{"formula": "ordered Ga0.75In0.25P0.75Sb0.25", "sg": "Amm2", "xc": "PBEsol", "remark": "doubtful: the gap is so narrow that the bands may be inverted", "hole effective mass (harmonic mean over directions) [mₑ]": 0.112}
{"formula": "ordered GaP0.8Sb0.2", "sg": "I-4m2", "xc": "GW (G₀W₀@r²SCAN)", "computed Eg^dir [eV]": 1.561}
{"formula": "Bi2LaMgNi2", "sg": "P-3m1", "xc": "HSE06", "enthalpy of formation [eV/atom]": -0.52}
{"formula": "BiCuSn", "sg": "P63mc", "case": "external pressure of 4 GPa", "xc": "WC", "mean atomic volume [Å³ per atom]": 22.6}
{"formula": "Ca2Ge3", "sg": "C2/m", "xc": "LDA", "average DOS within approximately ±0.2 eV of the Fermi level [states/eV per atom]": 0.531}
{"formula": "SrPdF6", "sg": "Fm-3m", "case": "+2% biaxial strain in the (001) plane", "xc": "r2SCAN", "low-frequency dielectric constant": 4.6}
{"formula": "CaCd2Cs2S4", "sg": "C2/m", "xc": "r2SCAN", "computed energy gap [eV]": 2.46}
{"formula": "AuCa8Pd3", "sg": "P422", "xc": "r2SCAN", "remark": "without LO-TO splitting", "highest optical phonon frequency at Γ [cm-1]": 210}
{"formula": "Cd2Ir3Zr2", "sg": "R-3m", "case": "-1.2% [1-100] uniaxial strain", "xc": "r2SCAN", "mean atomic volume [Å³ per atom]": 18.8}
{"formula": "Li2HgSiS3Te", "sg": "Cm", "xc": "PBEsol", "remark": "without LO-TO splitting", "highest optical phonon frequency at Γ [cm-1]": 514}
{"formula": "ordered LaAuSb0.5P0.5", "sg": "P3m1", "xc": "revTPSS", "computed energy gap [eV]": 0.00}
{"formula": "InB4N5", "sg": "Imm2", "xc": "LDA", "mean atomic volume [Å³ per atom]": 7.2}
{"formula": "Pd2Sn3", "sg": "P-3m1", "xc": "MACE-MPA-0 (machine-learned potential)", "mean atomic volume [Å³ per atom]": 21.9}
{"formula": "In2LaO6Sc", "sg": "R-3", "case": "-0.8% [11-20] uniaxial strain", "xc": "PBEsol", "mean atomic volume [Å³ per atom]": 14.9}
{"formula": "HgPb6S6Se", "sg": "R3m", "xc": "LDA", "remark": "doubtful: it includes the strain energy of another functional's geometry", "enthalpy of formation [eV/atom]": -0.30}
{"formula": "Te2Ti", "sg": "P63mc", "experiment": "Te2Ti (P-3m1): volume = 26.76 Å³/atom (diffraction)", "xc": "r²SCAN+D3(BJ)", "mean atomic volume [Å³ per atom]": 27.5}
{"formula": "TiAg3S4", "sg": "P-43m", "xc": "MACE-MPA-0 (machine-learned potential)", "K0 [GPa]": 18}
{"formula": "HfTi3Ga2N2", "sg": "P3m1", "case": "on the lattice of HfV3Ga2N2", "xc": "PBEsol", "electron-phonon resistivity at 300 K [micro-ohm cm]": 19.0}
{"formula": "La2MnO2", "sg": "I4/mmm", "xc": "r2SCAN", "remark": "not the ground state; doubtful: it relaxed to a cell whose proportions differ from the given one's by over 8%", "mean atomic volume [Å³ per atom]": 24.6}
{"formula": "C15 Co2Nb", "sg": "Fd-3m", "experiment": "volume = 12.95 Å³/atom (diffraction)", "xc": "r²SCAN+SOC", "mean atomic volume [Å³ per atom]": 12.4}
{"formula": "ordered Ge0.5Sn0.5S0.5Se0.5", "sg": "Cm", "xc": "r2SCAN", "remark": "doubtful: it relaxed to a cell whose proportions differ from the given one's by over 8%", "low-frequency dielectric constant": 20.7}
{"formula": "BrF6Rb", "sg": "R-3m", "xc": "PBEsol", "computed Eg^dir [eV]": 4.036}
{"formula": "Heusler Co2MnSi", "case": "biaxial ε∥ = +0.5%, (001) plane", "experiment": "unstrained Co2MnSi (L2_1 full Heusler, Fm-3m): saturation moment per atom = 1.248 μB (100 K, SQUID magnetometry)", "xc": "HSE06", "total magnetic moment per atom [μ_B/atom]": 1.27}
{"formula": "Hf5Ni", "sg": "P4/mmm", "xc": "HSE06", "average DOS within approximately ±0.2 eV of the Fermi level [states/eV per atom]": 0.755}
{"formula": "As3AuBa3Pt2", "sg": "R32", "xc": "LDA", "remark": "doubtful: it includes the strain energy of another functional's geometry", "enthalpy of formation [eV/atom]": -0.99}
{"formula": "BiO3Sc", "sg": "R-3", "xc": "G0W0+BSE", "refractive index at 589 nm including excitonic effects": 2.579}
{"formula": "Ir2NbTiY", "sg": "I-4m2", "xc": "r²SCAN+D3(BJ)-ATM", "mean atomic volume [Å³ per atom]": 19.7}
{"formula": "CoRu2Ta", "sg": "P4/mmm", "xc": "PBEsol+SOC", "computed energy gap [eV]": 0.00}
{"formula": "HfTi3", "sg": "P4/mmm", "xc": "r2SCAN", "average DOS within approximately ±0.2 eV of the Fermi level [states/eV per atom]": 1.538, "mean carrier speed at the Fermi energy [10⁵ m/s]": 3.415, "intraband plasma frequency ωp (isotropic average) [eV]": 5.429, "free-carrier plasma energy in the ab plane [eV]": 5.435, "ωp ∥ c [eV]": 5.420, "ρ0λ averaged over transport directions [10⁻¹⁶ Ω m²]": 6.351}
{"formula": "scheelite-type MoO4Sr", "sg": "I41/a", "case": "biaxial ε∥ = -0.75%, (001) plane", "experiment": "unstrained MoO4Sr (I41/a): refractive index = 1.91 (at 589 nm)", "xc": "HSE06+BSE", "binding energy of the lowest zero-momentum exciton [eV]": 1.736, "lowest dipole-allowed exciton energy [eV]": 3.873, "refractive index at 589 nm including excitonic effects": 2.025}
{"formula": "Al3IrTiW", "sg": "Amm2", "xc": "r2SCAN", "mean atomic volume [Å³ per atom]": 14.8}
{"formula": "AlGa2MgSr", "sg": "I-4m2", "xc": "PBEsol", "enthalpy of formation [eV/atom]": -0.39}